DFT results

Crystal	Symmetry	Case	Theory	Volume [Å³/atom]	measured
CsMgF3	Pm-3m	-	GGA-PBEsol	14.5	-
Fe$_{2}$SeTe	#129	uniaxial [110] strain of +2%	PBE+D3(BJ)	19.0	-
AlB$_{2}$N$_{2}$P	#44	-	GGA-PBEsol	13.1	-
HfPtS$_{4}$	#10	ε$_{biax}$ = +0.75% in the (100) plane	LDA	19.3	-
CuAu-ordered InGaP2	P-4m2	+2% biaxial strain in the (001) plane	PET-OMat-S (machine-learned potential)	24.0	-
HfO$_{8}$Ti$_{2}$W	#25	ε$_{biax}$ = +0.75% in the (001) plane	GGA-PBEsol	17.3	-
stishovite (O$_{2}$Si)	-	-	GGA-PBEsol	8.0	volume = 7.75 Å³/atom (diffraction)
cubic O$_{3}$SrTi	-	uniaxial [110] strain of +0.8%	GGA-PBE	12.3	unstrained O3SrTi (Pm-3m): volume = 11.91 Å³/atom (diffraction)
AlInMnNi	#123	-	MACE-MPA-0 (machine-learned potential)	14.6	-
LiPS$_{4}$Zn	#82	-	SevenNet-l3i5 (machine-learned potential)	22.0	volume = 20.96 Å³/atom (diffraction)
CoFe$_{2}$Ni	#47	ε$_{biax}$ = +2% in the (100) plane	GGA-PBEsol	11.1	-
Pb2ZrNbO6	P4/mmm	-	GGA-PBE	14.2	-
gamma-CuTi-type AgZr	-	-	GGA-PBEsol	19.4	volume = 19.85 Å³/atom (diffraction)
SnPtS4	C2/m	+1.5% biaxial strain in the (001) plane	PBE+D3(BJ)	20.9	-
Si3C2Ge	Imm2	-1.5% biaxial strain in the (001) plane	GGA-PBEsol	12.7	-
AlAsGaP	#24	-	GFN1-xTB (tight binding)	22.2	-
O$_{5}$Ta$_{2}$	#139	-	GGA-PBEsol	18.9	O5Ta2 (Pmmm): volume = 12.73 Å³/atom (diffraction)
Fe$_{2}$O$_{10}$Sr$_{5}$W	#139	-	PBE+U	14.7	-
PPbSeY	#123	-	MACE-MPA-0 (machine-learned potential)	26.2	-
CdMg4SeTe4	R-3m	-	LDA	24.9	-
SnGeTe4	Cmc21	-	rev-vdW-DF2	31.0	-
MoSe$_{8}$Sn$_{2}$V	#10	pressurized to 4 GPa	LDA	20.9	-
SiGe	I-4m2	+1% uniaxial strain along [110]	GFN1-xTB (tight binding)	23.1	-
C$_{2}$NbSn	#115	-	MACE-MPA-0 (machine-learned potential)	15.6	-